| formula | symmetry | theory | remark | calculated electronic band gap [eV] | experimental value |
|---|---|---|---|---|---|
| α-Na2B4O7 | - | r2SCANh | - | 6.2 | - |
| LiYF4 | I41/a | PBE0 | - | 11.1 | band gap = 10.3 eV (scheelite, single crystal) |
| Ba3Ta2Se9 | P21/c | revPBE | it relaxed far from the starting structure | 1.6 | band gap = 1.6 eV (monoclinic Ba3TM2Se9 type, powder, 298 K, UV-vis diffuse reflectance) |
| gamma-CuBr | F-43m | HSE | - | 2.2 | band gap = 2.94 eV (298 K) |